When Sr (Im-3m) is calculated with PBEsol, the V/N is 51 Å³ per atom. When Sr (Fm-3m) is measured, the volume is 56.32 Å³/atom (diffraction).
We ran vdW-DF-C09 on hcp Re (P63/mmc) (+1.5% biaxial strain in the (10-10) plane) (remark: without LO-TO splitting) and found that its highest phonon wavenumber at q = 0 (without LO–TO splitting) is 115 cm⁻¹.
We ran PBEsol on MgZnO2 (P4/mmm) (+2.4% biaxial strain in the (110) plane, other dimensions held) and found that its average nearest-neighbor distance is 2.123 Å, its smallest first-neighbour distance of magnesium is 2.123 Å and its maximum first-shell bond length around magnesium is 2.174 Å.
We ran Stillinger-Weber (force field) on ZnHgTe2 (P-4m2) and found that its V/N is 31 Å³ per atom.
We ran PET-MAD-S 1.6 (machine-learned potential) on Hf2Si3Ti (P-3m1) (remark: without LO-TO splitting) and found that its highest phonon wavenumber at q = 0 (without LO–TO splitting) is 405 cm⁻¹.
We ran WC on Na2O (Fm-3m) and found that its V/N is 14 Å³ per atom. Experimentally, Na2O (Fm-3m) has a volume of 14.25 Å³/atom (diffraction).
We ran r2SCAN on bct In and found that its intrinsic resistivity at 300 K is 10 micro-ohm cm. When it is measured, the resistivity is 8.8 μΩ cm (295 K, as compiled by Gall).
When rhombohedral KNbO3 (R3m) (at 2 GPa) is calculated with WC, the electron effective mass is 0.60 mₑ.
We ran r2SCAN on NiCu3 (P-6m2) and found that its electronic DOS in a window of about ±0.2 eV centered on the Fermi energy is 0.486 states/eV per atom, its mean magnitude of the group velocity on the Fermi surface is 5.750 10⁵ m/s, its intraband plasma frequency ω_p (isotropic average) is 6.556 eV, its Drude ħω_p (ab-plane component) is 6.887 eV, its Drude plasma energy ħω_p along the c axis is 5.837 eV and its direction-averaged resistivity scaling figure of merit (ρ_0λ) is 7.227 10⁻¹⁶ Ω m².
We ran PBEsol on InNb (I41/amd) and found that its electronic DOS in a window of about ±0.2 eV centered on the Fermi energy is 0.608 states/eV per atom, its mean magnitude of the group velocity on the Fermi surface is 3.230 10⁵ m/s, its intraband plasma frequency ω_p (isotropic average) is 3.054 eV, its Drude ħω_p (ab-plane component) is 2.511 eV, its Drude plasma energy ħω_p along the c axis is 3.920 eV and its direction-averaged resistivity scaling figure of merit (ρ_0λ) is 20.05 10⁻¹⁶ Ω m².
We ran PBEsol on fluorite-type NbH2 (Fm-3m) (+2.4% uniaxial strain along [001]) and found that its ρ_0λ within the basal plane is 8.576 10⁻¹⁶ Ω m², its out-of-plane (c-axis) ρλ product is 7.344 10⁻¹⁶ Ω m², its strain energy E_s is 2.544 meV atom⁻¹ and its tension-positive uniaxial stress is 4.507 GPa.
We ran PBEsol on Al2TaTi (P4/mmm) and found that its compression modulus is 142 GPa.
When hexagonal Li3P (+1% (0001) biaxial strain) is calculated with PET-OMat-S (machine-learned potential), the V/N is 15 Å³ per atom. Experiment gives unstrained Li3P (P63/mmc) a volume of 14.63 Å³/atom (167 K, diffraction).
When HgNa2O2 (I4/mmm) is calculated with PBEsol, the V/N is 15 Å³ per atom. As measured, HgNa2O2 (I4/mmm) has a volume of 15.58 Å³/atom (diffraction).
We ran PET-MAD-S 1.6 (machine-learned potential) on BeHgS2 (P-4m2) and found that its V/N is 20 Å³ per atom.
When O4SiTi (I-4m2) is calculated with PET-OMat-S (machine-learned potential) (remark: without LO-TO splitting), the highest phonon wavenumber at q = 0 (without LO–TO splitting) is 774 cm⁻¹.